First-principles data

Q: What does GGA-PBEsol give for Sr2PbSnO6 (P4/mmm) (lattice fixed to that of Ba2PbSnO6) (remark: doubtful)?
A: The near-Fermi-level density of states (DOS, window half-width ≈ 0.2 eV) is 0.053 states/eV per atom.

Task: estimate the GFN1-xTB (tight binding) result for hexagonal indium(III) nitride (P = 3 GPa).
Answer: G_H 28.46 GPa, E_Hill 77.25 GPa, elastic stiffness coefficient c11 131.5 GPa, elastic stiffness coefficient c12 70.36 GPa, elastic stiffness coefficient c13 65.67 GPa and elastic stiffness coefficient c33 144.9 GPa
Experimentally, InN (P63mc) has a C11 of 225 GPa (film, grazing-incidence inelastic x-ray scattering), a C13 of 108 GPa (film, grazing-incidence inelastic x-ray scattering) and a C33 of 265 GPa (film, grazing-incidence inelastic x-ray scattering). Experimentally, InN (P63mc) at ambient pressure has a C12 of 104 GPa (298 K).